Calculations on Ba₂Ca₂TiRuO₈ in Amm2 with SevenNet-l3i5 (machine-learned potential) yield a formation energy of -2.5 eV/atom.
Calculations on a nanosheet of CuCrTe₂ (copper chromium telluride) in P-4m2 (1 layer thick) with PET-OMat-S (machine-learned potential) (remark: doubtful: it includes the strain energy of another functional's geometry) yield a formation energy of -0.1 eV/atom.
Calculations on ZrTa2C3 in P-3m1 with PET-OMat-S (machine-learned potential) yield a formation energy of -0.8 eV/atom.
With DFT-PBEsol, we obtain for Sn₂Ge₂TeSe₃ in Cm a formation energy of -0.3 eV/atom.
With DFT (r2SCAN), we obtain for antifluorite Li₂S a formation energy of -1.5 eV/atom. As measured, Li2S (Fm-3m) has a formation enthalpy of -441.4 kJ/mol, or -1.525 eV/atom (298.15 K).
Calculations on the Co-Al-Ga compound Co₄Al₃Ga in Im-3m with DFT (r2SCAN) yield a formation energy of -0.5 eV/atom.
With SevenNet-l3i5+D3(BJ) (machine-learned potential), we obtain for Rb2KAsF6 in Fm-3m a formation energy of -2.6 eV/atom.
With DFT-PBEsol, we obtain for TlInP₂S₇ in C2 (remark: doubtful: it includes the strain energy of another functional's geometry) a formation energy of -0.4 eV/atom.
Calculations on ZrTiO4 in Pmn21 with DFT-PBEsol yield a formation energy of -3.2 eV/atom. In experiments on ZrTiO4 (alloy, Pbcn), the formation enthalpy is -2024 kJ/mol, or -3.497 eV/atom (298 K, oxide-melt solution calorimetry).
Calculations on the Ni-Cu-In compound Ni₂CuIn in P-6m2 with DFT (LDA) (remark: doubtful: it includes the strain energy of another functional's geometry) yield a formation energy of 0.1 eV/atom.
With DFT-PBEsol, we obtain for L12 Fe₃Ni a formation energy of 0.1 eV/atom.
Calculations on SrCaZn₄P₄ (strontium calcium zinc phosphide) in C2/m with PW91 (remark: doubtful: it includes the strain energy of another functional's geometry) yield a formation energy of -0.7 eV/atom.
Calculations on β-Ag2Te in P21/c with SevenNet-l3i5 (machine-learned potential) yield a formation energy of -0.1 eV/atom. Measurements on Ag2Te (P21/c) find a formation enthalpy of -36 kJ/mol, or -0.124 eV/atom (monoclinic, 298 K).
Calculations on In₆SbAs₂P₃ in P31m with DFT-PBEsol (remark: doubtful: it includes the strain energy of another functional's geometry) yield a formation energy of -0.1 eV/atom.
With DFT (LDA), we obtain for chalcopyrite Ga₂PAs in I-42d a formation energy of -0.3 eV/atom.
Calculations on K2PtCl6-type Rb₂TeCl₆ with DFT (r2SCAN) yield a formation energy of -1.5 eV/atom. Measurements on it find a formation enthalpy of -1237 kJ/mol (single crystal, 298 K).
With MACE-MPA-0 (machine-learned potential), we obtain for Cd₂Al₄S₇O in R3m a formation energy of -1.1 eV/atom.
With vdW-DF-C09, we obtain for the Zn-Ag compound Zn₃Ag₅ in Amm2 a formation energy of -0.1 eV/atom.
With MACE-MPA-0+D3(BJ) (machine-learned potential), we obtain for In₄GaAs₅ (indium gallium arsenide) in R3m a formation energy of -0.2 eV/atom.
Calculations on Ga3Al2PAs4 in Cm with DFT-PBEsol yield a formation energy of -0.4 eV/atom.
Calculations on Y₂LaScSi₄O₁₄ in C2 with DFT (LDA) yield a formation energy of -3.6 eV/atom.
With DFT-PBE, we obtain for InGa₂Sb₃ (indium gallium antimonide) in Cm (remark: doubtful: it relaxed to a cell whose proportions differ from the given one's by over 8%) a formation energy of -0.1 eV/atom.
With DFT-PBE, we obtain for Ga-jadeite (NaGaSi₂O₆) a formation energy of -2.4 eV/atom.
With MACE-MPA-0+D3(BJ) (machine-learned potential), we obtain for HfZrGeTiO8 in I-4 a formation energy of -3.1 eV/atom.
Calculations on AlIn₂GaTe₄ (aluminum indium gallium telluride) in I222 with DFT (r2SCAN) yield a formation energy of -0.2 eV/atom.
Calculations on ilmenite-type ZnGeO₃ with DFT (r2SCAN) yield a formation energy of -1.8 eV/atom.
Calculations on CeNi₂Ge₂ (cerium nickel germanide) in I4/mmm with DFT-PBEsol yield a formation energy of -0.7 eV/atom.
With PET-MAD-S 1.6 (machine-learned potential), we obtain for Al₈P₄SbAs₃ in R3m a formation energy of -0.6 eV/atom.
With DFT-PBEsol, we obtain for Ga₆As₃PN₂ in P1 a formation energy of -0.3 eV/atom.
Calculations on a nanosheet of Sb₂SeTe₂ in R3m (1 layer thick) with PBE+D3(BJ) yield a formation energy of -0.1 eV/atom.
With DFT-PBEsol, we obtain for Al₃PAs₂ in P3m1 a formation energy of -0.5 eV/atom.
With rev-vdW-DF2, we obtain for Cd₂Zn₃S₅ (cadmium zinc sulfide) in R3m (remark: doubtful: it includes the strain energy of another functional's geometry) a formation energy of -0.8 eV/atom.